Calculated properties

PBEsol with spin–orbit coupling gives tetragonal BaPtSi3 (I4mm) a Drude plasma frequency in the a direction of 4.7 eV and an ωp (E ∥ c) of 3.6 eV.

DFT (r2SCAN) gives hexagonal titanium(II) oxide (P-62m) a plasma energy ħω_p of 1.9 eV, a ⟨v_F²⟩^(1/2) of 0.41 ×10⁶ m/s, a N_↑(EF) + N_↓(EF) of 0.09 per eV per atom, a λ of 0.10, an electron-phonon coupling parameter for transport of 0.10 and a phonon energy at which the cumulative transport electron-phonon coupling reaches half its total of 35 meV.

PBEsol with spin–orbit coupling gives tetragonal TiPdPtAu (I-4m2) a plasma energy ħω_p of 4.1 eV, a ⟨v_F²⟩^(1/2) of 0.51 ×10⁶ m/s, a N_↑(EF) + N_↓(EF) of 0.38 per eV per atom, a λ of 0.16, an electron-phonon coupling parameter for transport of 0.17 and a phonon energy at which the cumulative transport electron-phonon coupling reaches half its total of 19 meV.

DFT (r2SCAN) predicts that hexagonal Mg3Pd (P6_3cm) has a Drude plasma frequency in the a direction of 5.3 eV and an ωp (E ∥ c) of 5.5 eV.

Measurements on IrTe2 (P-3m1) find a plasma energy of 4.84 eV (single crystal, in the basal plane, 300 K, reflectance). DFT (r2SCAN) predicts that monoclinic iridium ditelluride (C2/m) has a plasma energy ħω_p of 2.1 eV, a ⟨v_F²⟩^(1/2) of 0.49 ×10⁶ m/s, a N_↑(EF) + N_↓(EF) of 0.17 per eV per atom, a λ of 0.11, an electron-phonon coupling parameter for transport of 0.11 and a phonon energy at which the cumulative transport electron-phonon coupling reaches half its total of 14 meV.

DFT (r2SCAN) predicts that tetragonal Sc2CoAl4Ge2 (I4/mmm) has a Drude plasma frequency in the a direction of 3.5 eV and an ωp (E ∥ c) of 1.9 eV.

DFT (r2SCAN) predicts that HfTi7N8 (Fm-3m) has a plasma energy ħω_p of 7.0 eV, a ⟨v_F²⟩^(1/2) of 0.67 ×10⁶ m/s, a logarithmic average phonon frequency ω_log of 31 meV, an Allen–Dynes root-mean-square phonon frequency ω2 of 39 meV, a λ⟨ω²⟩ of 1200 meV² and a λ-weighted median phonon energy of 28 meV.

DFT (r2SCAN) gives monoclinic TiGeSi (C2/c) a plasma energy ħω_p of 5.2 eV, a ⟨v_F²⟩^(1/2) of 0.65 ×10⁶ m/s, a N_↑(EF) + N_↓(EF) of 0.36 per eV per atom, a λ of 0.32, an electron-phonon coupling parameter for transport of 0.33 and a phonon energy at which the cumulative transport electron-phonon coupling reaches half its total of 27 meV.

DFT (r2SCAN) gives tetragonal Mg4In2N (I4_1/amd) a Drude plasma frequency in the a direction of 4.5 eV and an ωp (E ∥ c) of 1.5 eV.

DFT (r2SCAN) gives orthorhombic CaAuIn2 (Cmcm) a plasma energy ħω_p of 4.6 eV, a ⟨v_F²⟩^(1/2) of 0.82 ×10⁶ m/s, a N_↑(EF) + N_↓(EF) of 0.28 per eV per atom, a λ of 0.28, an electron-phonon coupling parameter for transport of 0.27 and a phonon energy at which the cumulative transport electron-phonon coupling reaches half its total of 10 meV.

DFT (r2SCAN) gives hexagonal La3Mg3Pt2Cu (P-62m) a Drude plasma frequency in the a direction of 2.9 eV and an ωp (E ∥ c) of 4.4 eV.

DFT (r2SCAN) predicts that CrB-type NdPt has a Drude plasma frequency in the a direction of 5.4 eV, a ħω_p,b of 4.2 eV and an ωp (E ∥ c) of 6.1 eV.

DFT (r2SCAN) predicts that hexagonal Ti3Ir2Ga3 (P-62m) has a plasma energy ħω_p of 2.1 eV, a ⟨v_F²⟩^(1/2) of 0.33 ×10⁶ m/s, a N_↑(EF) + N_↓(EF) of 0.24 per eV per atom, a λ of 0.31, an electron-phonon coupling parameter for transport of 0.38 and a phonon energy at which the cumulative transport electron-phonon coupling reaches half its total of 16 meV.

DFT (r2SCAN) gives tetragonal tetrapalladium sulfide (P-42_1c) a Drude plasma frequency in the a direction of 2.9 eV and an ωp (E ∥ c) of 2.1 eV.

DFT (r2SCAN) gives TiP2 (Pnma) a Drude plasma frequency in the a direction of 2.4 eV, a ħω_p,b of 2.5 eV and an ωp (E ∥ c) of 1.7 eV.

PBEsol with spin–orbit coupling gives HfTi2O (Cmmm) a Drude plasma frequency in the a direction of 4.1 eV, a ħω_p,b of 3.5 eV and an ωp (E ∥ c) of 3.1 eV.